Calculated properties

Within r2SCANh, rutile (TiO₂) (uniaxial ε_[001] = -2.4%, ε_⊥ = 0) is found to have a theoretical band gap of 3.08 eV. When unstrained TiO2 (rutile, P42/mnm) is measured, the band gap is 3.0 eV.

Within HSE06 hybrid DFT, Al1 N2 Sc1 (space group P3m1) (+0.75% [0001] uniaxial strain) is found to have a theoretical band gap of 4.46 eV.

Within GFN1-xTB (tight binding), zinc-blende SiGe (space group F4̄3m) (pressurized to 3 GPa) is found to have a theoretical band gap of 0.26 eV. Experimentally, Si0.5Ge0.5 (alloy, amorphous) has an optical gap of 1.43 eV (film, hydrogenated a-Si,Ge:H, about 50 at.% Ge, magnetron sputtered, Tauc plot).

Within HSE06 hybrid DFT, zinc-blende AlP is found to have a theoretical band gap of 2.43 eV. Experiment gives it a band gap of 2.45 eV (300 K, indirect).

O3 Y2 (space group P6/mmm) was studied in DFT (PBE), where its theoretical band gap equals 1.74 eV. In experiments on O3 Y2 (Ia-3), the band gap is 5.6 eV (approximate).

Within GFN1-xTB (tight binding), alpha-Si₃N₄ (-1% (0001) biaxial strain) is found to have a theoretical band gap of 5.29 eV. Experimentally, unstrained Si3N4 (P31c) has an optical gap of 5.6 eV (powder, diffuse reflectance edge).

Cu (space group Fm-3m) (at 2.5 GPa) was studied in rSCAN, where its theoretical band gap equals 0.00 eV. When Cu (Fm-3m) at ambient pressure is measured, the band gap is 0 eV (a metal, no gap).

An isolated sheet of Mo2 S1 Te3 was studied in HSE06@PBE, where its theoretical band gap equals 1.63 eV.